| Compound | Space group | Case | Functional | Remark | Result | experiment |
|---|---|---|---|---|---|---|
| Hg$_{3}$Cu$_{6}$As$_{4}$S$_{12}$ | R3 | -2% uniaxial strain along [0001] | PBE | - | calculated smallest direct gap 0.456 eV | - |
| quartz (silicon dioxide) | P3$_{1}$21 | +3% biaxial strain in the (11-20) plane, other dimensions held | PBE | - | mean distance to the nearest neighbour 1.626 Å; shortest distance from O to its first shell of neighbours 1.624 Å; longest distance from O to its first shell of neighbours 1.629 Å | - |
| SnPtSe$_{4}$ (tin platinum selenide) | P$\bar{3}$m1 | +0.5% uniaxial strain along [11-20] | PBE+D3(BJ) | - | density of states within about 0.2 eV of the Fermi level 0.171 states/eV per atom; energy relative to the unstrained cell 0.179 meV/atom; uniaxial stress, positive in tension 0.464 GPa | - |
| In$_{3}$BP$_{4}$ | P$\bar{4}$3m | at 1.5 GPa | HSE06@PBE | - | calculated band gap 1.10 eV | - |
| β-LiAl | Fd-3m | - | rSCAN | - | volume 16.0 Å³ per atom | - |
| Ga$_{7}$InSe$_{7}$S | P3m1 | -1% uniaxial strain along [11-20] | PBE0@PBE | - | calculated smallest direct gap 2.201 eV | - |
| B$_{4}$N$_{3}$P | P$\bar{6}$m2 | - | PBEsol+D3 | doubtful: it includes the strain energy of another functional's geometry | energy of formation -0.38 eV per atom | - |
| Sr3Hf2SnO9 | P4/mmm | - | HSE06@PBE | - | calculated smallest direct gap 5.078 eV | - |
| Bi$_{2}$Te (bismuth telluride) | P$\bar{3}$m1 | -0.75% biaxial strain in the (0001) plane | LDA | doubtful | density of states within about 0.4 eV of the Fermi level 0.489 states/eV per atom | - |
| Mn2ZrTiO6 | R3 | +1.5% uniaxial strain along [1-100] | PET-OMat-S (machine-learned potential) | - | energy relative to the unstrained cell 1.492 meV/atom; uniaxial stress, positive in tension 2.621 GPa | - |
| Ga$_{2}$In$_{2}$PAs$_{3}$ | Pm | -1.2% biaxial strain in the (001) plane | PET-OMat-S (machine-learned potential) | - | volume 25.3 Å³ per atom | - |
| Ga$_{2}$In$_{2}$SbAs$_{3}$ | Pm | - | PBEsol | - | volume 26.9 Å³ per atom | - |
| WZ aluminum arsenide | - | +3% biaxial strain in the (0001) plane, other dimensions held | CHGNet 0.3.0 (machine-learned potential) | without LO-TO splitting | top optical phonon 213 cm⁻¹ | unstrained AlAs (zinc blende, F-43m): highest zone-centre phonon = 363 cm⁻¹ (Raman) |
| Mg2Zn2SeTe3 | R3m | - | PBE | - | volume 30.0 Å³ per atom | - |
| rocksalt terbium arsenide | - | -2.25% biaxial strain in the (001) plane | SevenNet-0 (machine-learned potential) | - | energy relative to the unstrained cell 14.06 meV/atom; mean in-plane stress, positive in tension -4.276 GPa | - |
| BP (boron phosphide) | P6$_{3}$mc | on the lattice of BAs | PBEsol | - | lowest optical phonon at the zone centre (negative if imaginary) 215.2 cm⁻¹; mean electronic relative permittivity 9.433 | unstrained BP (F-43m): electronic permittivity = 7.8 (300 K) |